DFT results

r2SCAN gives an atomically thin sheet of CdCaCl4 (uniaxial strain of -3% in the sheet plane, transverse to the shortest primitive vector) an electron affinity of 3.73 eV.
HSE06@PBE predicts that HfSi7C8 (P3m1) has a theoretical min. direct gap of 2.129 eV.
PBEsol predicts that FeSi-type RuSi ((001) plane strained biaxially by +3%) (remark: without LO-TO splitting) has a highest optical phonon frequency at Γ of 440 cm^-1.
PBE gives FeAs (Pnma) (using the FeP cell parameters) a largest local magnetic moment (spin contribution) of 0.615 μB. In experiments on FeAs (Pnma), the ordered moment is 0.5 μB (for Fe, taking the order as a simple spiral, at 4 K, by neutron diffraction, on a powder).